Simulation summary

PBE+D3(BJ) gives a sheet of PdTaNbS6 (space group Cm) (1 layer) a D(E) averaged from about 0.2 eV below to about 0.2 eV above E_F of 0.164 states/eV per atom.

DFT (PBEsol) predicts that the (001) surface of rock-salt LuS (space group Fm-3m) (10.6 Å film) has a D(E) averaged from about 0.2 eV below to about 0.2 eV above E_F of 0.459 states/eV per atom.

DFT (PBEsol) gives the (100) surface of TiTaGe2Si2 (space group C2) (8.5 Å film) a D(E) averaged from about 0.2 eV below to about 0.2 eV above E_F of 0.587 states/eV per atom.

DFT (PBE) predicts that MnCaSi (space group P4/nmm, No. 129) has a D(E) averaged from about 0.2 eV below to about 0.2 eV above E_F of 0.730 states/eV per atom, a spin polarisation in the vicinity of the Fermi level of -15.60 % and a highest spin moment of any atom of 2.111 μB. In experiments on it, the ordered moment is 2.84 μB (powder, for Mn, neutron diffraction).

r2SCAN meta-GGA predicts that CoAg (space group R-3m) has a D(E) averaged from about 0.2 eV below to about 0.2 eV above E_F of 0.530 states/eV per atom, a mean magnitude of the group velocity on the Fermi surface of 5.419 10⁵ m/s, a spin polarisation in the vicinity of the Fermi level of -51.71 % and a highest spin moment of any atom of 2.010 μB.

DFT-LDA gives a (10-10) film of WMoGe2 (about 8 Å thick, with P for the outermost Ge) a D(E) averaged from about 0.2 eV below to about 0.2 eV above E_F of 0.799 states/eV per atom.

DFT (PBEsol) gives WTaN2 (100) (space group Imm2, No. 44) (thickness t = 7.2 Å) a D(E) averaged from about 0.2 eV below to about 0.2 eV above E_F of 0.466 states/eV per atom.

DFT (PBE) gives WCoP (001) (space group Pnma, No. 62) (thickness t = 10.1 Å) a D(E) averaged from about 0.2 eV below to about 0.2 eV above E_F of 0.653 states/eV per atom.

r2SCAN meta-GGA gives beta-strontium disilicide (110) (thickness t = 14.0 Å) a D(E) averaged from about 0.2 eV below to about 0.2 eV above E_F of 0.320 states/eV per atom.

DFT-LDA gives Ti2FeS4 (001) (space group C2/m, No. 12) (thickness t = 10.0 Å) (remark: doubtful) a D(E) averaged from about 0.2 eV below to about 0.2 eV above E_F of 0.521 states/eV per atom.

WC gives metallic silver (111) (thickness t = 4.7 Å) (remark: doubtful) a D(E) averaged from about 0.2 eV below to about 0.2 eV above E_F of 0.296 states/eV per atom.

DFT (PBEsol) gives ordered Ta0.75Nb0.25C (010) (space group C2/m, No. 12) (thickness t = 4.7 Å) a D(E) averaged from about 0.2 eV below to about 0.2 eV above E_F of 0.626 states/eV per atom.

DFT (PBE) predicts that MoTaN2 (space group P-3m1, No. 164) has a D(E) averaged from about 0.2 eV below to about 0.2 eV above E_F of 0.402 states/eV per atom and a mean magnitude of the group velocity on the Fermi surface of 6.024 10⁵ m/s.

DFT-LDA predicts that NbWO4 (space group Cm) has a D(E) averaged from about 0.2 eV below to about 0.2 eV above E_F of 0.330 states/eV per atom.

DFT (PBE) gives ZrTaC2 (space group R-3m) a D(E) averaged from about 0.2 eV below to about 0.2 eV above E_F of 0.279 states/eV per atom and a mean magnitude of the group velocity on the Fermi surface of 7.404 10⁵ m/s.

r2SCAN meta-GGA predicts that a (0001) film of HfSn2 (about 13 Å thick, with In for the outermost Sn) has a D(E) averaged from about 0.2 eV below to about 0.2 eV above E_F of 0.585 states/eV per atom.

DFT (PBEsol) gives a (100) film of CaBGeP (about 8 Å thick (on the ordered crystal's own axes)) a D(E) averaged from about 0.2 eV below to about 0.2 eV above E_F of 0.271 states/eV per atom.

DFT (PBE) gives the (110) surface of Ta2MoCo (space group Fm-3m) (6.7 Å film) a D(E) averaged from about 0.2 eV below to about 0.2 eV above E_F of 1.010 states/eV per atom, a spin polarisation in the vicinity of the Fermi level of -0.51 % and a highest spin moment of any atom of 1.110 μB.

r²SCAN+rVV10 predicts that Ti2BC (100) (space group P21/m, No. 11) (thickness t = 4.4 Å) has a D(E) averaged from about 0.2 eV below to about 0.2 eV above E_F of 0.495 states/eV per atom.

r2SCAN meta-GGA predicts that α-elemental chromium (111) (thickness t = 7.3 Å) has a D(E) averaged from about 0.2 eV below to about 0.2 eV above E_F of 0.853 states/eV per atom.

DFT (PBE) gives LaRu2P2 (space group I4/mmm) a D(E) averaged from about 0.2 eV below to about 0.2 eV above E_F of 0.460 states/eV per atom.

DFT (PBE) gives TaHfSi (010) (space group Ima2, No. 46) (thickness t = 6.3 Å) a D(E) averaged from about 0.2 eV below to about 0.2 eV above E_F of 0.973 states/eV per atom.

DFT-LDA gives NiPdSi2 (110) (space group P21/m, No. 11) (thickness t = 8.6 Å) a D(E) averaged from about 0.2 eV below to about 0.2 eV above E_F of 0.329 states/eV per atom.

r2SCAN meta-GGA predicts that tantalum heminitride (10-10) (space group P-31m, No. 162) (thickness t = 13.7 Å) has a D(E) averaged from about 0.2 eV below to about 0.2 eV above E_F of 0.516 states/eV per atom.